At the DFT-PBEsol level, Sn5Li2 (space group P4/mbm, #127) (remark: doubtful: the k-mesh, or the interpolation on it, may be too coarse) shows a density of states within about 0.4 eV of the Fermi level of 0.332 states/eV per atom. According to DFT-PBEsol, TiZrHf2O8 (space group P2/m, #10) has a shortest distance from Hf to its first shell of neighbours of 2.059 Å and a longest distance from Hf to its first shell of neighbours of 2.081 Å. At the DFT-PBEsol level, Zr2N2O (space group I4/mmm, #139) shows a mean distance to the nearest neighbour of 2.035 Å, a lattice constant a of 3.992 Å, a lattice constant c of 11.02 Å and a mean distance from the Zr site to its 4 nearest neighbours of 2.101 Å. According to rev-vdW-DF2, AlB5As6 (space group Pm) has a mean distance from the As site to its first shell of neighbours of 2.114 Å. At the rev-vdW-DF2 level, Al5CuNi2Ru2 (space group P2/m, #10) (-2.4% uniaxial strain along [001]) shows a calculated band gap of 0.00 eV. According to PET-OMat-S (machine-learned potential), β-molybdenum disilicide (+3% biaxial strain in the (0001) plane) has a lowest optical phonon at the zone centre (negative if imaginary) of 174.1 cm⁻¹. According to PET-MAD-S 1.6+D3(BJ) (machine-learned potential), GaAl2P3 (space group C222) (-2% biaxial strain in the (010) plane) has an energy relative to the unstrained cell of 6.663 meV/atom and a mean in-plane stress, positive in tension of -2.734 GPa. At the DFT-PBE level, SrCoOS (space group Pmmm) (at 6 GPa) shows a density of states within about 0.2 eV of the Fermi level of 0.660 states/eV per atom, a mean Fermi velocity of 3.358 10⁵ m/s, a spin polarisation near the Fermi level of -75.52 % and a largest spin moment on one atom of 1.791 μB. At the revPBE level, WCrN2 (space group Pmm2, #25) (-1% uniaxial strain along [010]) shows a density of states within about 0.2 eV of the Fermi level of 0.612 states/eV per atom and a mean Fermi velocity of 3.404 10⁵ m/s. According to CHGNet 0.3.0 (machine-learned potential), VWO5 (space group I4mm) (at 7.5 GPa) (remark: doubtful: it relaxed to a cell whose proportions differ from the given one's by over 8%) has a volume of 15.8 Å³ per atom. According to DFT (r2SCAN), PtHf3Si4 (space group Pm, #6) has a density of states within about 0.2 eV of the Fermi level of 0.307 states/eV per atom. At the DFT (r2SCAN) level, a freestanding sheet of WMoS2Te2 (remark: doubtful) shows an electron affinity of 4.78 eV. At the HSE06@PBE level, Zn2CdSSe2 (space group Cm, #8) (+1% uniaxial strain along [100], other dimensions held) shows a calculated smallest direct gap of 1.810 eV. According to HSE06@PBE, Mg4GeSiO8 (space group P3m1, #156) has a calculated band gap of 5.61 eV. According to DFT (r2SCAN), RuRe2B2 (space group P4/mbm, #127) has a density of 15.21 g/cm³, a mean distance to the nearest neighbour of 2.133 Å, a lattice constant a of 5.455 Å, a lattice constant c of 3.633 Å and a mean distance from the Ru site to its 4 nearest neighbours of 2.182 Å. At the DFT (LDA) level, La2ScFeO6 (space group P4/mmm) shows a density of 6.779 g/cm³, a mean distance to the nearest neighbour of 2.060 Å, a lattice constant a of 3.891 Å, a lattice constant c of 7.681 Å and a mean distance from the Fe site to its 6 nearest neighbours of 1.907 Å. At the DFT (r2SCAN) level, AlCoMoTi (space group Pmmm, #47) shows a density of states within about 0.2 eV of the Fermi level of 1.066 states/eV per atom and a mean Fermi velocity of 3.063 10⁵ m/s. At the DFT-PBEsol level, Co7Mn (space group P4/mmm, #123) (+4.5% uniaxial strain along [100], other dimensions held) shows a mean distance to the nearest neighbour of 2.428 Å, a shortest distance from Mn to its first shell of neighbours of 2.470 Å and a longest distance from Mn to its first shell of neighbours of 2.527 Å. According to DFT-PBE, TiAlSnLaO6 (space group F-43m, #216) has a volume of 11.6 Å³ per atom. According to DFT (r2SCAN), CoFeLi2O4 (space group C2/m, #12) has a net magnetic moment of 0.62 μB per atom. At the DFT-PBEsol level, a freestanding sheet of V2Se3Te (+2.4% biaxial strain in its plane) (remark: doubtful) shows an ionization potential of 5.18 eV. According to DFT-PBE, a freestanding sheet of yttrium chloride (-0.75% biaxial strain in its plane) has a calculated smallest direct gap of 5.078 eV. According to DFT-PBEsol, MoP (space group P-6m2) (-2.4% uniaxial strain along [0001]) has a lowest optical phonon at the zone centre (negative if imaginary) of 416.6 cm⁻¹. According to PW91, w-boron nitride (-2.25% biaxial strain in the (0001) plane) has a volume of 5.8 Å³ per atom. In the lab, unstrained BN (F-43m) shows a volume of 5.91 Å³/atom (diffraction). At the DFT-PBE level, Si2GeP4 (space group P2_1/m, #11) (+4.5% uniaxial strain along [001]) shows a volume of 22.8 Å³ per atom. According to DFT-PBE, MoNbCN (space group R3m, #160) (-3% biaxial strain in the (0001) plane) has a lattice constant a of 3.042 Å, a lattice constant c of 15.78 Å, a density of 8.464 g/cm³, a mean distance to the nearest neighbour of 2.117 Å, a shortest distance from N to its first shell of neighbours of 2.180 Å and a longest distance from N to its first shell of neighbours of 2.386 Å. At the WC level, rhombohedral BaTiO3 (space group R3m) (+3% biaxial strain in the (0001) plane) (remark: doubtful: the result may have an error that comes from the set-up or the analysis) shows a hole mass (harmonic mean over directions) of 1.325 m_e. According to SevenNet-0 (machine-learned potential), AlAg (space group P-6m2, #187) (+1.6% uniaxial strain along [0001]) has a volume of 17.0 Å³ per atom. In experiments on unstrained AlAg (R-3m), the volume is 17.18 Å³/atom (diffraction). At the GLLB-SC level, AlInN2 (space group R-3m, #166) (+0.5% biaxial strain in the (0001) plane) shows a calculated band gap of 3.08 eV. Experimentally, Al0.5In0.5N (alloy, wurtzite, P63mc) has an optical gap of 2.56 eV (film, sputtered on sapphire, degenerate n-type 10^20-10^21 cm-3, Burstein-Moss shifted). According to DFT-PBEsol, Mg2SiO4 (space group P-3m1) (+2% uniaxial strain along [0001], other dimensions held) (remark: without LO-TO splitting) has a highest zone-center phonon frequency of 927 cm⁻¹. In experiments on unstrained Mg2SiO4 (Fd-3m), the highest zone-centre phonon is 834 cm⁻¹ (Raman). At the DFT-PBE level, gamma-tungsten trioxide (+1.8% shear strain between [100] and [010]) (remark: doubtful: the cell may not be fully relaxed) shows a hole mass (harmonic mean over directions) of 1.690 m_e, an energy relative to the unstrained cell of 0.913 meV/atom and a shear stress of 1.111 GPa. According to DFT-PBEsol, rock-salt zirconium nitride (remark: without LO-TO splitting) has a highest zone-center phonon frequency of 503 cm⁻¹.